According to PBEsol, rhombohedral ordered Sc₀.₇₅In₀.₂₅N [#166] (remark: without LO-TO splitting) has a highest Γ-point phonon frequency of 634 cm^-1. According to PBEsol, tetragonal GeMgNa [#129] (remark: without LO-TO splitting) has a highest Γ-point phonon frequency of 283 cm^-1. According to PET-MAD-S 1.6 (machine-learned potential), cubic HgPZn [#216] (remark: without LO-TO splitting) has a highest Γ-point phonon frequency of 96 cm^-1. According to PBEsol, CuPt-ordered InGaP2 [R3m] (remark: without LO-TO splitting) has a highest Γ-point phonon frequency of 351 cm^-1. In experiments on InGaP2 (alloy, F-43m), the highest zone-centre phonon is 372 cm⁻¹ (infrared transmission). At the PBEsol level, rocksaline MgMoN₂ (under 8 GPa) (remark: without LO-TO splitting) shows a highest Γ-point phonon frequency of 808 cm^-1. At the r²SCAN level, hexagonal CRuZr₂ [#194] (remark: without LO-TO splitting) shows a highest Γ-point phonon frequency of 511 cm^-1. According to PBEsol, moissanite-6H (CSi) (uniaxial [0001] strain of +3%) (remark: without LO-TO splitting) has a highest Γ-point phonon frequency of 889 cm^-1. In the lab, unstrained CSi (3C (zinc blende), F-43m) shows a highest zone-centre phonon of 797.5 cm⁻¹ (292 K, FTIR reflectance). According to PET-OMAD-S (machine-learned potential), scheelite-type MoO₄Sr (remark: without LO-TO splitting) has a highest Γ-point phonon frequency of 872 cm^-1. Measurements on it find a highest zone-centre phonon of 888 cm⁻¹ (spontaneous Raman).